First-principles data

YHf2Al6 (No. 191) by HISS -> average volume per atom 18.3 Å3/atom
NiPtF6 (No. 148) by PBEsol -> average volume per atom 11.9 Å3/atom; vs lab value: volume 12.00 Å³/atom (diffraction)
BaAgSi6 (P4/mmm) by HISS+SOC -> average volume per atom 19.4 Å3/atom
ScTiAg4 (P4/mmm) by HSE06 -> average volume per atom 18.0 Å3/atom
MnPt2Ni2 (C2/m) by SevenNet-0 (machine-learned potential) -> average volume per atom 13.6 Å3/atom
KTlS (No. 11) by LDA -> average volume per atom 29.0 Å3/atom
CsIrS2 (No. 160) by PET-OMat-S (machine-learned potential) -> average volume per atom 22.9 Å3/atom
MgPb2ZnTe4 (No. 160) by r2SCAN -> average volume per atom 38.0 Å3/atom